DFT (PBEsol) gives rhombohedral Ga2ZnGeO6 in No. 146 a CBM effective mass of 0.22 m0. DFT (PBEsol) predicts that trigonal Ti2AgAl3 in No. 156 has a second-order elastic constant C33 of 232.0 GPa, a second-order elastic constant C44 of 35.89 GPa, a direction-averaged Drude plasma frequency of 3.996 eV, an ωp (basal plane) of 4.381 eV, a c-axis unscreened plasma energy of 3.083 eV and an orientation-averaged ρλ product of 12.13 10⁻¹⁶ Ω m². PET-OMAD-S (machine-learned potential) predicts that monoclinic PdAlTe4 in No. 12 has a B0 of 56 GPa. optB88-vdW gives monoclinic Pd4InGaAl4 in No. 12 (at 6 GPa) an average DOS within approximately ±0.2 eV of the Fermi level of 0.246 states/eV per atom. When unstrained FeC2N2S2 (C2/m) is measured, the band gap is 3.2 eV (powder, diffuse reflectance). hybrid DFT (HSE06) gives monoclinic FeC2N2S2 in No. 12 (+0.75% uniaxial strain along [100]) (remark: not the ground state) a theoretical bandgap of 2.57 eV. DFT (r2SCAN) gives orthorhombic CuZn2Si in No. 25 an average DOS within approximately ±0.2 eV of the Fermi level of 0.291 states/eV per atom, an average Fermi velocity of 9.539 10⁵ m/s and a direction-averaged Drude plasma frequency of 8.243 eV. hybrid DFT (HSE06) predicts that orthorhombic SiS2 in No. 33 has a theoretical direct gap Eg,dir of 4.309 eV. Measurements on unstrained LuPO4 (I41/amd) find a volume of 11.44 Å³/atom (298 K, diffraction). PET-OMat-S (machine-learned potential) gives zircon-type LuPO4 in I41/amd (-3% uniaxial strain along [001]) a volume of 11.5 Å³ per atom. Measurements on K0.5Bi0.5TiO3 (alloy, P4mm) find an optical gap of 3.01 eV (ceramic, direct, (αhν)^2 plot, UV-visible Tauc plot). SCAN gives orthorhombic KBiTi2O6 in No. 25 a theoretical direct gap Eg,dir of 3.628 eV. r²SCAN+D3(BJ)-ATM gives monoclinic CdZn2SSe2 in No. 8 (+2% uniaxial strain along [100]) a mean electronic dielectric constant ε∞ of 6.182 and a static refractive index n(0) averaged over directions of 2.486. DFT (LDA) predicts that monoclinic LiTlSSe in No. 9 has a theoretical bandgap of 0.88 eV. hybrid DFT (HSE06) gives monoclinic W2TiC2Si in No. 8 an average DOS within approximately ±0.2 eV of the Fermi level of 0.163 states/eV per atom. In experiments on MgO (rocksalt, Fm-3m), the highest zone-centre phonon is 396 cm⁻¹ (single crystal, 300 K, infrared spectroscopic ellipsometry). DFT (r2SCAN) predicts that MgO in I4/m (remark: without LO-TO splitting) has a highest optical phonon frequency at Γ of 682 cm⁻¹. r²SCAN+D4 predicts that monoclinic In2STe2 in No. 9 (remark: doubtful: it includes the strain energy of another functional's geometry) has a formation enthalpy of -0.53 eV per atom. DD-RSH-CAM predicts that Y5InN6 in P2/m (+2.4% biaxial strain in the (010) plane) has a theoretical direct gap Eg,dir of 1.690 eV. DFT (PBEsol) predicts that Cs2MgSiTe4 in I-42m has a B0 of 17 GPa. PET-OMat-S (machine-learned potential) gives LiNaAlGaS4 in I-4 a second-order elastic constant C44 of 26.81 GPa, a highest Gamma-point phonon wavenumber of the calculated cell of 425.4 cm⁻¹, a mixing energy relative to LiNaAl2S4 and LiNaGa2S4 in the I-4 structure of 1.762 meV atom⁻¹, a Voigt-Reuss-Hill Poisson ratio ν_VRH of 0.321, an isotropic aggregate VP of 5.091 km s⁻¹ and a S-wave velocity of the polycrystalline material of 2.616 km s⁻¹. Experiment gives Sr2Cr3As2O2 (I4/mmm) an ordered moment of 3.34 μB (for Cr, neutron powder diffraction). hybrid DFT (HSE06) predicts that tetragonal Sr2Cr3As2O2 in No. 119 has an average DOS within approximately ±0.2 eV of the Fermi level of 0.258 states/eV per atom, a spin polarisation in the vicinity of the Fermi level of 25.90 % and a largest local spin magnetic moment μ_spin of 3.669 μ_B. OFR2 gives trigonal ZrMoSe3Te in No. 156 (remark: doubtful: it includes the strain energy of another functional's geometry) a formation enthalpy of -0.84 eV per atom. hybrid DFT (HSE06) gives Sc4Zr2Bi2ON in I4/mmm a volume of 18.3 Å³ per atom. hybrid DFT (HSE06) gives triclinic BeZnTeSe in No. 1 a formation enthalpy of -0.65 eV per atom. r²SCAN-L gives Y2AgSn in Fm-3m an average DOS within approximately ±0.2 eV of the Fermi level of 0.935 states/eV per atom and an average Fermi velocity of 2.391 10⁵ m/s. DFT (PBEsol) gives Rb2BaThS4 in P2/m a lowest zone-center optical phonon frequency (negative if imaginary) of 43.59 cm⁻¹, a mean electronic dielectric constant ε∞ of 4.545 and a static refractive index n(0) averaged over directions of 2.132. optB86b-vdW predicts that cubic Y2PdAg in No. 225 has an average DOS within approximately ±0.2 eV of the Fermi level of 0.729 states/eV per atom and an average Fermi velocity of 5.128 10⁵ m/s. PET-MAD-S 1.6+D3(BJ) (machine-learned potential) predicts that rhombohedral Be3CdS3Se in No. 160 has a B0 of 79 GPa. rVV10 predicts that trigonal HfPt2Se4Te2 in No. 164 (on the lattice of TiPt2Se4Te2) (remark: without LO-TO splitting) has a highest optical phonon frequency at Γ of 204 cm⁻¹. AM05 gives Ag3PSe4 in P-43m a Voigt-Reuss-Hill Poisson ratio ν_VRH of 0.413, an isotropic aggregate VP of 3.436 km s⁻¹, a S-wave velocity of the polycrystalline material of 1.320 km s⁻¹ and a Debye temperature ΘD from the average sound velocity of 151.9 K. DFT (r2SCAN) predicts that monoclinic Y2Se3 in No. 12 (+1.5% biaxial strain in the (001) plane) (remark: without LO-TO splitting) has a highest optical phonon frequency at Γ of 220 cm⁻¹. hybrid DFT (HSE06) predicts that MgRhCuSn in F-43m has an average DOS within approximately ±0.2 eV of the Fermi level of 0.314 states/eV per atom, an average Fermi velocity of 10.28 10⁵ m/s, a G_Hill of 39.96 GPa, a polycrystalline Young's modulus (Hill) of 108.3 GPa, a second-order elastic constant C11 of 144.6 GPa and a second-order elastic constant C12 of 115.2 GPa. DFT (PBEsol) predicts that NiAs-type CrSe in P63/mmc (remark: not the ground state) has a formation enthalpy of -0.23 eV per atom. HISS predicts that cubic Ni3SnN in No. 221 (-3% biaxial strain in the (111) plane) has a lowest zone-center optical phonon frequency (negative if imaginary) of 88.94 cm⁻¹. In the lab, PtS (tetragonal, B17, P42/mmc) at ambient pressure shows an optical gap of 0.8 eV (polycrystal). WC predicts that tetragonal PtS in No. 131 (at 3 GPa) has a theoretical direct gap Eg,dir of 0.429 eV.